Calculated properties

With revPBE, we obtain for SiI4 (Pa-3) (remark: it relaxed far from the starting structure) an average volume per atom of 95.9 Å^3/atom. Experimentally, SiI4 (Pa-3) has a volume of 42.98 Å³/atom (diffraction).
Calculations on cubic Laves phase Ir2Lu with r²SCAN0 yield a cell length a of 7.430 Å. Experimentally, it has a = 7.443 Å (C15).
With PBE0, we obtain for zinc-blende BP (F-43m) an ion-clamped dielectric constant of 8.26. Experimentally, BP (F-43m) has an electronic permittivity of 8.2 (zinc-blende).
Calculations on GdNO5H2 (P2_1) (structure relaxed with r2SCAN+rVV10) with PBE0 yield a calculated E_gap of 6.35 eV.
With rVV10, we obtain for monoclinic ZrO2 (P2_1/c) an E_f of -3.65 eV per atom. Measurements on it find a formation enthalpy of -258.2 kcal/mol (baddeleyite).
With RPBE, we obtain for perovskite NiKF3 (Pm-3m) an average volume per atom of 14.2 Å^3/atom.
Calculations on SnTiRh2 (I4/mmm) with SCAN yield an average volume per atom of 15.3 Å^3/atom.
Calculations on reedmergnerite (NaSi3BO8) with optB86b-vdW, Reuss's bound, as under hydrostatic pressure yield a bulk modulus B of 68 GPa. When NaSi3BO8 (P-1) is measured, the bulk modulus is 68.7 GPa (triclinic feldspar, B ordered in T1o, high-pressure powder X-ray diffraction).
With DFT (PBE), we obtain for rock salt GdAs an average volume per atom of 25.6 Å^3/atom. Experiment gives it a volume of 25.08 Å³/atom (diffraction).
With BEEF-vdW, we obtain for alpha-Li2IrO3 (C2/m) (remark: without LO-TO splitting) a maximum zone-center phonon frequency (no LO-TO splitting) of 575 1/cm. As measured, Li2IrO3 (C2/m) has a highest zone-centre phonon of 640 cm⁻¹ (powder, micro-Raman).
With B3LYP, we obtain for covellite CuS (remark: the same as without the splitting, since it is a metal in B3LYP) a highest Γ phonon frequency (with NAC) of 475 1/cm.
With HISS, we obtain for La2Ti2O7 (P21) (on the r2SCAN structure) a calculated E_gap of 5.24 eV. Experiment gives it a band gap of 3.8 eV (monoclinic perovskite).
With hybrid DFT (HSE06), we obtain for ZnIn2Te4 (I-4) an E_f of -0.52 eV per atom.
With optB86b-vdW, we obtain for MAX-phase V2GeC an elastic constant C33 of 288 GPa, an elastic constant C44 of 155 GPa and an elastic constant C66 of 84.4 GPa.
Calculations on argutite (GeO2) with vdW-DF2 yield a bulk modulus B of 171 GPa. As measured, it has a bulk modulus of 258.85 GPa (rutile, 293 K, adiabatic, Hill average of single-crystal constants, ultrasonic pulse).
Calculations on Mn2BaAs2 (I4/mmm) with r²SCAN0 yield a cell length a of 4.232 Å and a lattice constant c of 13.658 Å. In the lab, it shows a = 4.154, c = 13.415 Å (tetragonal ThCr2Si2-type, 10 K, neutron powder diffraction).
With rVV10, we obtain for NaAlGe (P4/nmm) an average volume per atom of 21.8 Å^3/atom. Experimentally, it has a volume of 21.46 Å³/atom (diffraction).
Calculations on Ti3SiC2 MAX phase with B3LYP yield an orientation-averaged shear modulus G of 140 GPa, a polycrystalline Young's modulus E of 337 GPa, an aggregate Poisson's ratio of 0.200, an elastic constant C11 of 372 GPa, an elastic constant C12 of 95.0 GPa and an elastic constant C13 of 98.7 GPa. Measurements on it find a shear modulus of 143.8 GPa (polycrystal, 298 K, resonant ultrasound spectroscopy), a Young's modulus of 320 GPa and a Poisson's ratio of 0.2 (polycrystal).
With vdW-DF2, we obtain for cubic TiSrO3 (Pm-3m) an orientation-averaged shear modulus G of 103 GPa, a polycrystalline Young's modulus E of 254 GPa, an aggregate Poisson's ratio of 0.235, an elastic constant C11 of 289 GPa, an elastic constant C12 of 95.5 GPa and an elastic constant C13 of 95.5 GPa. When TiSrO3 (Pm-3m) is measured, the shear modulus is 117 GPa (perovskite, isotropic aggregate value), the Young's modulus is 285 GPa, the Poisson's ratio is 0.237, the C11 is 322 GPa (cubic perovskite, resonant ultrasound spectroscopy) and the C12 is 100.64 GPa (cubic, single crystal, 298 K).
Calculations on rock salt NaBr (structure relaxed with r2SCAN+rVV10) with G0W0 from HSE06 yield a calculated E_gap of 7.48 eV. In experiments on it, the band gap is 7.5 eV (NaCl structure, approximate value).
With vdW-DF-cx, we obtain for AuBe5-type ZrNi5 (F-43m) a sound velocity, longitudinal of 6.15 km/s, a vT of 3.30 km/s and a Debye temperature θD of 477 K. Experimentally, it has a Debye temperature of 485 K (AuBe5 type).
With HSEsol, we obtain for HgTlCl3 (Pnma) an average volume per atom of 27.6 Å^3/atom.
Calculations on AlNb4C3 MAX phase with SCAN yield an average volume per atom of 12.9 Å^3/atom.
Calculations on chalcopyrite GaAgSe2 with r²SCAN+D3 yield a calculated Eg (direct) of 0.89 eV. Measurements on it find a band gap of 1.8 eV (powder, optical band gap).